With DFT (r2SCAN), we obtain for AuB3 (P-6m2) (same cell size and shape as IrB3) a mean distance to the closest neighbouring atom of 1.789 angstrom and an average Au-site bond length (8 nearest neighbors) of 2.294 angstrom. With HSE12s, we obtain for Nb2Pd (Fmmm) (+0.5% biaxial strain in the (100) plane) a near-Fermi-level density of states (DOS, window half-width ≈ 0.2 eV) of 0.569 states/eV per atom, an average Fermi velocity of 6.093 10⁵ m/s, a strain energy of 0.439 meV per atom and a half-trace of the in-plane stress tensor (compression negative) of 0.848 GPa. With hybrid DFT (HSE06), we obtain for HfTiV4 (F-43m) (remark: without LO-TO splitting) a highest-frequency Γ mode without LO–TO splitting of 201 cm^-1. With hybrid DFT (HSE06), we obtain for Ga3Co3Mn3Nb2Ta (Imm2) (remark: doubtful) a theoretical Eg of 1.15 eV. Calculations on Sr2ScO3Cl (P4/nmm) (+3% uniaxial strain along [110]) with DFT (PBEsol) yield a theoretical Eg of 3.96 eV. With DFT (PBEsol), we obtain for Au2K6Se3S (R3) an orientationally averaged electronic relative permittivity εr,∞ of 3.803, a static refractive index n(0) averaged over directions of 1.950 and a birefringence Δn (ne − no) of 0.402. Calculations on Ga2TeS5 (P1) with DFT (PBEsol) yield a modulus of rigidity (Hill average) of 9.25 GPa, a Young's modulus E in the Hill approximation of 24.04 GPa, a max. Γ phonon freq. (computed cell) of 386.0 cm^-1, a Poisson's ratio (Voigt–Reuss–Hill average) of 0.299, an isotropic aggregate VP of 3.042 km s⁻¹ and a polycrystalline transverse sound velocity of 1.630 km s⁻¹. With DFT-LDA, we obtain for InTi3N (Pm-3m) (remark: doubtful: it includes the strain energy of another functional's geometry) a ΔEf of -1.09 eV atom⁻¹. With DFT (PBEsol), we obtain for CaRaSeTe (R3m) a max. Γ phonon freq. (computed cell) of 188.2 cm^-1. Calculations on Lu3K3Se2S4 (C2/m) with r2SCAN+D3(BJ) yield a hole effective mass (harmonic mean over directions) of 0.496 m0 and a formation energy referenced to the P-3m1 phases of KLuSe2 and KLuS2 of 4.518 meV per atom. With DFT (r2SCAN), we obtain for TlScLi2S2Se2 (P1) (uniaxial ε_[010] = -2.25%, ε⊥ = 0) (remark: without LO-TO splitting) a highest-frequency Γ mode without LO–TO splitting of 375 cm^-1. Calculations on YCsTe2 (R3m) (same cell size and shape as CsBiTe2) with M05 yield a theoretical direct gap Eg,dir of 3.503 eV. With hybrid DFT (HSE06), we obtain for potassium tantalate (Pm-3m) (uniaxial ε_[110] = +1.5%, ε⊥ = 0) a theoretical direct gap Eg,dir of 4.055 eV. In experiments on unstrained KTaO3 (Pm-3m), the smallest direct gap is 4.35 eV (single crystal, spectroscopic ellipsometry). With hybrid DFT (HSE06), we obtain for RbBiSTe (R3m) a ρ_calc of 5.622 g/cm³, a mean distance to the closest neighbouring atom of 3.058 angstrom, a cell length a of 4.355 angstrom, a unit cell dimension c of 24.50 angstrom and an average Rb-site bond length (6 nearest neighbors) of 3.513 angstrom. With DFT-LDA, we obtain for ScBe5 (P6/mmm) an average volume per atom of 9.9 Å³/atom. With vdW-DF-C09, we obtain for CH4 (I-43m) (at 0.5 GPa) a lowest Γ-point phonon frequency excluding acoustic modes (imaginary reported as negative) of 238.8 cm^-1. With DFT (PBEsol), we obtain for Hf6N2O (P-31m) an average volume per atom of 15.0 Å³/atom. Calculations on PbCdC4N4S4 (C2) with DFT-LDA (remark: doubtful: it includes the strain energy of another functional's geometry) yield a ΔEf of 0.14 eV atom⁻¹. With MACE-MPA-0 (machine-learned potential), we obtain for PbSO (P21212) (remark: doubtful: it relaxed to a cell whose proportions differ from the given one's by over 8%) a max. Γ phonon freq. (computed cell) of 495.6 cm^-1 and a formation energy referenced to the Pbcn phases of PbO2 and PbS2 of 18.16 meV per atom. Calculations on ZnZr2Mg2 (I4/mmm) with DFT (PBEsol) yield an elastic stiffness constant C33 of 89.56 GPa, an elastic stiffness constant C44 of 59.58 GPa, a Poisson's ratio (Voigt–Reuss–Hill average) of 0.281, an isotropic aggregate VP of 4.927 km s⁻¹, a polycrystalline transverse sound velocity of 2.717 km s⁻¹ and an elastic Debye temperature θD of 331.7 K. Calculations on Ga4MgAgLa (P4/mmm) with DFT (PBEsol) yield a near-Fermi-level density of states (DOS, window half-width ≈ 0.2 eV) of 0.435 states/eV per atom, a modulus of rigidity (Hill average) of 38.03 GPa, a Young's modulus E in the Hill approximation of 95.84 GPa, an elastic stiffness constant C11 of 114.3 GPa, an elastic stiffness constant C12 of 26.13 GPa and an elastic stiffness constant C13 of 45.59 GPa. Calculations on K2In2As2O (C2/m) with SevenNet-l3i5+D3(BJ) (machine-learned potential) yield an average volume per atom of 25.0 Å³/atom. With DFT (PBEsol), we obtain for K2MgZnF6 (Fm-3m) an average volume per atom of 13.0 Å³/atom. With DFT (PBEsol), we obtain for CuIrMo6 (Pm-3) a lowest Γ-point phonon frequency excluding acoustic modes (imaginary reported as negative) of 84.86 cm^-1.